- CuCd2InSe4 in Cm, (010) surface, 4.2 Å film: HISS computed band gap 2.64 eV; vs lab value: bulk CuCd2InSe4 (alloy, F-43m): band gap 1.05 eV
- ZnAgZr4 (110) surface in P4/mmm, film thickness 6.9 Å: BEEF-vdW (remark: doubtful: it includes the strain energy of another functional's geometry) surface energy 1.72 J/m2